Simulation summary

Pd2Au in No. 15, (001) face, film 6.9 angstroms in thickness; r²SCAN; surface energy 1.25 J/m²
MgZrIrAl in No. 216, substitutional gallium on the aluminum site, 12.5% Ga doping; optB88-vdW; computed widest DOS gap near the Fermi level EF 0.906 eV; computed E_LUMO − E_HOMO 0.906 eV
Au4Zn in No. 166, (10-11) face, film 10.0 angstroms in thickness; r²SCAN; E_vac − EF 4.80 eV
PtAu2Zn in No. 99, substitutional nickel on the zinc site, 1 out of 8; PET-OMat-S (machine-learned potential); energy of substitution 0.74 eV
Fe4Pt4Ni in No. 139; r²SCAN; atomic volume 13.6 Å³/atom
Ti5Se4 in No. 87, substitutional niobium on the titanium site (7-fold site), 1 out of 15; r²SCAN+SOC (remark: doubtful: it includes the strain energy of another functional's geometry); energy of substitution 0.58 eV
BeCu2I4 in I-42m, (101) surface, 5.3 Å film; HSE06; EA 2.13 eV
LaCo2AsN in No. 63; WC; density of states within about 0.2 eV of the Fermi energy 0.759 states/eV per atom; electron spin polarization in an energy window around EF -8.43 %; maximum local spin moment 0.699 μB
Hf2TiSe3Te3 in No. 156, neutral missing tellurium atom (site 3 of 3), 36-site supercell, all Δμ = 0 relative to the elemental phases; PET-OMat-S (machine-learned potential) (remark: doubtful: it includes the strain energy of another functional's geometry); defect formation energy 1.98 eV
InGa6As7 in No. 160, neutral missing gallium atom (site 4 of 6), 42-site supercell, all Δμ = 0 relative to the elemental phases; r²SCAN+D3(BJ) (remark: doubtful); defect formation energy 3.76 eV
In5Te2SeS2 in No. 166, (11-20) face, film 8.3 angstroms in thickness; GGA-PBEsol; density of states within about 0.2 eV of the Fermi energy 0.400 states/eV per atom
Sb4O5Br2 in No. 14; TASK; computed widest DOS gap near the Fermi level EF 3.479 eV; computed E_LUMO − E_HOMO 3.479 eV; vs experimental value: band gap = 3.4 eV (powder, UV-vis absorption edge)
Nb2Mn3Al in No. 194, (10-10) face, film 4.2 angstroms in thickness; r²SCAN (remark: doubtful: it includes the strain energy of another functional's geometry); surface energy 2.74 J/m²
Ba5Se4Te in I4/m; PET-OMAD-S (machine-learned potential); heat of formation -1.96 eV atom⁻¹
MgSnO2 in No. 25, two-dimensional (2D) nanosheet, 2 ML; r²SCAN+rVV10; energy of cleavage 0.41 J/m²
HfZrCS in No. 164, neutral missing sulfur atom, 32-atom simulation cell; GGA-PBEsol; density of states within about 0.4 eV of the Fermi energy 0.255 states/eV per atom